First-principles data

Formula; Symmetry; System; Theory; Remark; Ionisation energy [eV]; experimental value
alpha-quartz GeO₂; P3₂21; (0001) facet, 7.7 Å thick film; PBE; -; 8.21; -
Hg₂MgSTe₂; Imm2; (100) facet, 6.7 Å thick film; HSE06; -; 5.53; -
Ge₄H; -; atomically thin sheet; optB88-vdW; -; 4.36; -
SnSSe; C2/m; atomically thin sheet, 2-layer slab; r2SCAN+rVV10; -; 6.47; -
Li₂O; Fm3̄m; (111) facet, 5.3 Å thick film; RPBE; -; 3.71; -
HfSnO4; Cmmm; (100) surface, 6.8 Å film; PBEsol; -; 7.73; -
MgZnO₂; P3m1; (112̄0) facet, 9.8 Å thick film; HSE06@PBE; -; 7.23; -
InGaAlAs₃; P3m1; (112̄0) facet, 6.2 Å thick film; PBEsol; -; 5.14; -
Fe2P-type BaCl₂; -; (101̄0) facet, 13.8 Å thick film; r2SCAN; -; 7.21; -
Mg2AsCl; R3m; (11-20) surface, 10.9 Å film; SCAN; -; 4.66; -
Li3PS4; I-42m; (100) surface, 8.4 Å film; LDA; -; 5.60; -
In₃NP₂; P3m1; (112̄0) facet, 5.9 Å thick film; HSE06; -; 5.59; -
InGaO3; -; (100) film, about 13 Å thick (on the ordered crystal's own axes); PBEsol; -; 6.74; -
CuInTe2; I-42d; (110) surface, 6.5 Å film; LDA; -; 5.00; -
Pb5S3Se2; R-3m; (11-20) surface, 4.2 Å film; PBEsol; -; 4.82; -
SiSn; F-43m; (110) surface, 8.5 Å film, hydrogen-capped; PBE; -; 4.58; -
PbSn₄Se₅; I4/mmm; (100) facet, 4.2 Å thick film; PBEsol; -; 4.75; -
MoSeTe; P6₃mc; atomically thin sheet, 2-layer slab; rVV10; doubtful; 4.33; -
WSSe; R3m; atomically thin sheet, layer count 1; LDA; doubtful; 6.03; -
SnSiO₄; Cmmm; (010) facet, 6.5 Å thick film; PBE0@PBE; -; 9.26; -
GaAlSb2; R3m; (11-20) surface, 8.8 Å film; PBE; -; 4.72; -
Li₂PdH₄; I4/mmm; (101) facet, 3.7 Å thick film; HSE06; -; 6.24; -
orthorhombic As; -; atomically thin sheet, layer count 1; LDA; -; 4.12; -
BiTeI; P3m1; atomically thin sheet, layer count 1; LDA; doubtful; 5.70; -
zinc-blende CdTe; -; (110) facet, 11.7 Å thick film; HSE06@PBE; -; 5.69; ionisation energy = 5.78 eV ((110) face)
3C-SiC; F4̄3m; (110) facet, hydrogen-terminated film, 7.7 Å thick; SCAN; -; 5.29; -
Hf₂ZrS₆; -; atomically thin sheet; PBE; -; 6.43; -
zinc-blende CdS; F4̄3m; (110) facet, 16.7 Å thick film; PW91; -; 6.04; CdS (phase not stated): ionisation energy = 6.7 eV (single crystal, (110) face, 1x1 surface)
BiSbSe₂Te; -; atomically thin sheet; LDA; -; 5.75; -
GeSb₂Se₂Te₂; R3m; atomically thin sheet, 2-layer slab; rev-vdW-DF2; doubtful; 4.91; -
CuInSe₂; R3m; (112̄0) facet, 4.1 Å thick film; PBE; -; 5.39; CuInSe2 (I-42d): ionisation energy = 5.65 eV (single crystal, (011) face, photoelectron spectroscopy)
wurtzite AlSb; -; (112̄0) facet, 4.4 Å thick film; PBE+D3; -; 5.30; AlSb (phase not stated): ionisation energy = 5.22 eV (photothreshold)